Within LDA, orthorhombic TiMo in Pmmn is found to have a DOS within ~0.2 eV of EF of 0.991 states/eV per atom.
Within MVS, monoclinic HfNbCoSi2 in C2/m is found to have a DOS within ~0.2 eV of EF of 0.541 states/eV per atom.
Within HSE06, hexagonal Y3Sc3RhPbSi in P-6 (-3.6% biaxial strain in the (0001) plane) (remark: doubtful: the average over energy may be far from the value at the Fermi level itself, and can even change the other way) is found to have a DOS within ~0.2 eV of EF of 0.675 states/eV per atom.
Within r²SCAN+rVV10, Mo3Co4Sn2 in P-3m1 (+3.38% shear strain between [1-100] and [0001]) is found to have a DOS within ~0.2 eV of EF of 0.569 states/eV per atom, an electron spin polarization in an energy window around EF of 26.47 % and a maximum local spin moment of 1.674 μ_B.
Ga2GeTe4 in I-4m2 (on the lattice of Sc2GeTe4) was studied in PBEsol, where its DOS within ~0.2 eV of EF equals 0.625 states/eV per atom.
Within optB88-vdW, tetragonal PtNi3 in I4/mmm is found to have a DOS within ~0.2 eV of EF of 1.592 states/eV per atom, an electron spin polarization in an energy window around EF of -64.74 % and a maximum local spin moment of 0.674 μ_B.
Within HSE06, rhombohedral Sn3Si2 in R-3m (+2% biaxial strain in the (0001) plane) is found to have a DOS within ~0.2 eV of EF of 0.023 states/eV per atom.
Within r²SCAN, tetragonal UFeAs2 in P4/nmm (+1% uniaxial strain along [100]) is found to have a DOS within ~0.2 eV of EF of 0.980 states/eV per atom, an electron spin polarization in an energy window around EF of 2.99 % and a maximum local spin moment of 1.588 μ_B.
Within v2-sregTM, cubic iron monoaluminide in Pm-3m is found to have a DOS within ~0.2 eV of EF of 1.107 states/eV per atom, a ⟨vF⟩ of 3.153 10⁵ m/s, an electron spin polarization in an energy window around EF of -77.14 % and a maximum local spin moment of 0.707 μ_B. As measured, it has an ordered moment of 0 μB (for Fe).
Re3Si in Fm-3m (on the lattice of Ti3Si) was studied in HSEsol, where its DOS within ~0.2 eV of EF equals 0.609 states/eV per atom.
Mn2Co3Ge in P-3m1 was studied in SCAN, where its DOS within ~0.2 eV of EF equals 0.366 states/eV per atom, its electron spin polarization in an energy window around EF equals 78.90 % and its maximum local spin moment equals 3.126 μ_B.
monoclinic Y2CoMnCSi2 in Cm (-3% uniaxial strain along [001], other dimensions held) was studied in r²SCAN, where its DOS within ~0.2 eV of EF equals 0.380 states/eV per atom, its elastic strain energy equals 10.49 meV atom⁻¹ and its applied uniaxial stress (σ > 0 for tension) equals -7.539 GPa.
orthorhombic nickel trialuminide in Pmmm (+1.6% biaxial strain in the (001) plane, other dimensions held) was studied in vdW-DF, where its DOS within ~0.2 eV of EF equals 0.449 states/eV per atom and its ⟨vF⟩ equals 7.331 10⁵ m/s.
monoclinic HfTaNbWC4 in Cm was studied in PBEsol, where its DOS within ~0.2 eV of EF equals 0.307 states/eV per atom.
MoZn4Cd2 in I4/mmm was studied in r²SCAN+rVV10 (remark: doubtful: the average over energy may be far from the value at the Fermi level itself, and can even change the other way), where its DOS within ~0.2 eV of EF equals 0.612 states/eV per atom.
Within PBEsol, rhombohedral Be4ZnTe5 in R-3m is found to have a DOS within ~0.2 eV of EF of 0.326 states/eV per atom.
Within WC, tetragonal Mn2AgAl3 in P4/mmm (-4.5% uniaxial strain along [001]) is found to have a DOS within ~0.2 eV of EF of 0.575 states/eV per atom, an electron spin polarization in an energy window around EF of -43.25 %, a maximum local spin moment of 1.857 μ_B, an E_MCA (positive: easy axis, negative: easy plane) of 0.089 meV atom⁻¹, a Ku of 1.049 MJ/m³ and a local orbital moment on the most magnetic species of 0.045 μ_B.
Within LDA, cubic Ca6In2O in Fm-3m (+1% biaxial strain in the (110) plane) is found to have a DOS within ~0.2 eV of EF of 1.083 states/eV per atom.
Within r²SCAN, CrMn8 in I4/mmm (on the lattice of CrNi8) (remark: doubtful: a missing or small moment may come from starting with too little spin, or none) is found to have a DOS within ~0.2 eV of EF of 1.246 states/eV per atom.
tetragonal PtRhNiAl3 in P4mm (+1.2% uniaxial strain along [110]) was studied in v2-sregTM, where its DOS within ~0.2 eV of EF equals 0.393 states/eV per atom.
Within PBEsol, orthorhombic NbV2Si in Ama2 is found to have a DOS within ~0.2 eV of EF of 1.351 states/eV per atom.
Ca2Ir4InGe3 in P-4m2 (-3.6% uniaxial strain along [001]) was studied in rev-vdW-DF2, where its DOS within ~0.2 eV of EF equals 0.450 states/eV per atom.
monoclinic Cu7Sn3 in C2/m was studied in PBEsol, where its DOS within ~0.2 eV of EF equals 0.310 states/eV per atom.
Within vdW-DF-cx, orthorhombic V2NiRh in Cmcm (+3% uniaxial strain along [100]) is found to have a DOS within ~0.2 eV of EF of 1.110 states/eV per atom.
tetragonal Ti4AgAl5 in P4/mmm (+0.8% uniaxial strain along [001]) was studied in r²SCAN, where its DOS within ~0.2 eV of EF equals 0.652 states/eV per atom, its elastic strain energy equals 0.328 meV atom⁻¹ and its applied uniaxial stress (σ > 0 for tension) equals 0.890 GPa.
Cu5Zn4In in P4/mmm (-0.8% uniaxial strain along [110]) was studied in r²SCAN, where its DOS within ~0.2 eV of EF equals 0.218 states/eV per atom, its elastic strain energy equals 0.307 meV atom⁻¹ and its applied uniaxial stress (σ > 0 for tension) equals -1.222 GPa.
Within LDA, monoclinic HfZrSTeSe2 in Pm (-2.25% biaxial strain in the (100) plane) is found to have a DOS within ~0.2 eV of EF of 0.168 states/eV per atom.
tetragonal Hf5Ir4Co in P4/mmm was studied in HSE12s (remark: not the ground state), where its DOS within ~0.2 eV of EF equals 0.485 states/eV per atom, its electron spin polarization in an energy window around EF equals 4.06 % and its maximum local spin moment equals 1.988 μ_B.
cubic IrPb2 in Fm-3m was studied in HSE06, where its DOS within ~0.2 eV of EF equals 0.312 states/eV per atom and its ⟨vF⟩ equals 9.790 10⁵ m/s.
tetragonal CaRuCuSi2 in I-4m2 (-1.5% biaxial strain in the (001) plane, other dimensions held) was studied in optB88-vdW, where its DOS within ~0.2 eV of EF equals 0.542 states/eV per atom.
tetragonal HfAlN in P4/nmm was studied in HSE06, where its DOS within ~0.2 eV of EF equals 0.241 states/eV per atom, its G_VRH equals 99.35 GPa, its Young's modulus (Voigt–Reuss–Hill average) equals 240.0 GPa, its elastic stiffness constant C11 equals 351.6 GPa, its elastic stiffness constant C12 equals 136.0 GPa and its elastic stiffness constant C13 equals 65.52 GPa.
cubic ZnPd2In in Fm-3m was studied in LDA, where its DOS within ~0.2 eV of EF equals 0.358 states/eV per atom and its ⟨vF⟩ equals 9.788 10⁵ m/s.